{"compound": "La2BaSe3(10-10)", "space_group": "P-3m1, trigonal", "system": "t_film = 11.3 Å", "method": "DFT-HSE06", "calculated E_gap [eV]": 0.00}
{"compound": "SnNbZr(001)", "space_group": "I4/mmm, tetragonal", "system": "t_film = 15.4 Å", "method": "DFT-r2SCAN", "DOS near EF (about ±0.2 eV) [states/eV per atom]": 0.607}
{"compound": "Ga4Al3As7", "space_group": "P1", "system": "Ge substituting for Ga (site 2 of 2), 1 in 8", "method": "DFT-PBEsol", "unit-cell edge length a [Å]": 5.708, "b-axis length [Å]": 6.977, "length of lattice vector c [Å]": 9.035, "average distance from the impurity site to the 4 nearest atoms [Å]": 2.508, "relative change in mean atomic volume [%]": 1.152}
{"compound": "Ti5Hf7N16", "space_group": "Pm, monoclinic", "method": "DFT (LDA)", "remark": "doubtful: it includes the strain energy of another functional's geometry", "mixing enthalpy with respect to Pnma Hf3N4 and Pnma Ti3N4 [meV/atom]": 23.99}
{"compound": "CdMgSSe", "space_group": "Cm, monoclinic", "method": "DFT-PBEsol", "harmonic average of the effective mass of holes over crystal directions [m_0]": 0.426}
{"compound": "GaZn2Y3(10-10)", "space_group": "P-3m1, trigonal", "system": "t_film = 8.6 Å", "method": "vdW-DF", "calculated E_gap [eV]": 0.00}
{"compound": "Al2Sr3Ge2", "system": "(010)-oriented film, ~7 Å thick, outermost Al replaced by Sn", "method": "AM05", "vacuum work function [eV]": 2.30}
{"compound": "TlYSeTe", "space_group": "R3m, rhombohedral", "system": "neutral selenium self-interstitial (Se_{i}), supercell of 28 atoms", "method": "GAM", "calculated widest band gap in the vicinity of the Fermi level [eV]": 1.004, "calculated HOMO-LUMO gap [eV]": 1.004}
{"compound": "AgPt2Ru3(010)", "space_group": "Cm, monoclinic", "system": "t_film = 5.4 Å", "method": "DFT-HSE06", "calculated E_gap [eV]": 0.00}
{"compound": "Ni3PdLaB", "space_group": "P6/mmm, hexagonal", "system": "neutral palladium antisite on the lanthanum site (Pd_{La}) (18-fold site), supercell of 36 atoms", "method": "DFT-HSE06", "DOS near EF (about ±0.4 eV) [states/eV per atom]": 0.231}
{"compound": "AgNi2Co3(11-20)", "space_group": "P-6m2, hexagonal", "system": "t_film = 6.4 Å", "method": "DFT-HSE06", "remark": "doubtful: the cells may be in different spin or electronic states, so their differences needn't come from the stated change", "vacuum work function [eV]": 4.05}
{"compound": "Al2CuSe3I", "space_group": "Cm, monoclinic", "method": "DFT-PBEsol", "remark": "without LO-TO splitting", "maximum zone-center phonon frequency (no LO-TO splitting) [cm-1]": 381}
{"compound": "V2Ni3O8", "space_group": "Cmce, orthorhombic", "system": "substitutional iridium impurity at the vanadium site (Ir_{V}), 1 in every 4 substituted", "method": "DFT-HSE06", "calculated widest band gap in the vicinity of the Fermi level [eV]": 2.214, "calculated HOMO-LUMO gap [eV]": 2.214, "net spin magnetization integrated over the cell [μB]": 12, "largest atomic spin magnetic moment [μB]": 1.734, "expt.": "undoped V2Ni3O8 (Kagome staircase, commensurate antiferromagnetic state, Cmce): band gap 2.35 eV (single crystal, 1.6 K, optical absorption)"}
{"compound": "InSb", "space_group": "P3m1, trigonal", "system": "substitutional rhenium impurity at the indium site (Re_{In}), 1 in every 18 substituted", "method": "HSE12", "remark": "doubtful", "calculated widest band gap in the vicinity of the Fermi level [eV]": 0.571, "net spin magnetization integrated over the cell [μB]": 2, "largest atomic spin magnetic moment [μB]": 1.685, "expt.": "undoped InSb (F-43m): band gap 0.16 eV"}
{"compound": "BiInAg(100)", "space_group": "Immm, orthorhombic", "system": "t_film = 8.3 Å", "method": "HISS", "calculated E_gap [eV]": 0.00}
{"compound": "Pt4HfS4Se6", "space_group": "Cm, monoclinic", "method": "MACE-MPA-0+D3(BJ) (machine-learned potential)", "lowest zone-center optical phonon frequency (negative if imaginary) [cm-1]": 34.07}
{"compound": "TiV2Si6", "space_group": "C222", "system": "neutral Si vacancy (next to 5 Si, 3 Ti and 2 V), 36-atom cell", "method": "DFT-HSE06", "DOS near EF (about ±0.4 eV) [states/eV per atom]": 0.313}
{"compound": "AlCo4Fe3", "space_group": "P4/mmm, tetragonal", "system": "substitutional gallium impurity at the aluminum site (Ga_{Al}), 1 in every 4 substituted", "method": "DFT-PBEsol", "DOS near EF (about ±0.4 eV) [states/eV per atom]": 0.685, "spin polarization near the Fermi level [%]": -44.67, "net spin magnetization integrated over the cell [μB]": 56.05, "largest atomic spin magnetic moment [μB]": 2.785}
{"compound": "FrNbF6", "space_group": "R-3", "method": "HSEsol", "calculated E_gap [eV]": 7.52}
{"compound": "Pd3Pt3GeSi2", "space_group": "P3, trigonal", "system": "neutral oxygen interstitial (O_{i}), supercell of 27 atoms", "method": "v2-sregTM", "DOS near EF (about ±0.4 eV) [states/eV per atom]": 0.298}
{"compound": "HfZrGe2", "space_group": "Pmc21", "system": "(010) surface, 5.3 Å film", "method": "DFT-r2SCAN", "DOS near EF (about ±0.2 eV) [states/eV per atom]": 1.085}
{"compound": "Ga3InBa2Ge4", "space_group": "P-4m2, tetragonal", "system": "neutral indium antisite on the germanium site (In_{Ge}) (site 3 of 3), supercell of 30 atoms", "method": "TM", "DOS near EF (about ±0.4 eV) [states/eV per atom]": 0.320}
{"compound": "BaSr2Zn4", "space_group": "Immm", "system": "(100) surface, 11.0 Å film", "method": "DFT-r2SCAN", "vacuum work function [eV]": 2.89}
{"compound": "Pd3Se", "space_group": "Cmcm, orthorhombic", "method": "r2SCAN-L", "DOS near EF (about ±0.2 eV) [states/eV per atom]": 0.387}
{"compound": "Bi3Se3O(0001)", "space_group": "P6_3/m, hexagonal", "system": "t_film = 9.0 Å", "method": "DFT-PBEsol", "DOS near EF (about ±0.2 eV) [states/eV per atom]": 0.250}
{"compound": "Zn2GaNO2", "space_group": "Cmc21", "system": "(100) surface, 9.6 Å film", "method": "DFT-PBEsol", "γ_surf [J/m^2]": 0.86}
{"compound": "Zn2SiO4-V", "space_group": "Imma, orthorhombic", "system": "substitutional gold impurity at the silicon site (Au_{Si}), 1 in every 4 substituted", "method": "DFT-r2SCAN", "ΔE_sub [eV]": 11.34}
{"compound": "TiHf3S4Se4", "space_group": "Cm, monoclinic", "system": "two-dimensional (2D) nanosheet, 1-layer", "method": "DFT (LDA)", "electron affinity [eV]": 5.62}
{"compound": "Zr3O", "space_group": "P-31c", "method": "DFT-r2SCAN", "DOS near EF (about ±0.4 eV) [states/eV per atom]": 0.496}
{"compound": "In5PtY3(10-10)", "space_group": "P-62m, hexagonal", "system": "t_film = 12.8 Å", "method": "DFT-HSE06", "remark": "doubtful: it includes the strain energy of another functional's geometry", "γ_surf [J/m^2]": 1.07}
{"compound": "Cu2TiTe3", "space_group": "P21/m", "system": "sheet, 2 layers", "method": "HSE06+D3(BJ)", "ionization potential (IP) [eV]": 4.70}
{"compound": "ZrScBa2O6", "space_group": "Fm-3m, cubic", "method": "r2SCAN+rVV10", "DOS near EF (about ±0.4 eV) [states/eV per atom]": 0.706}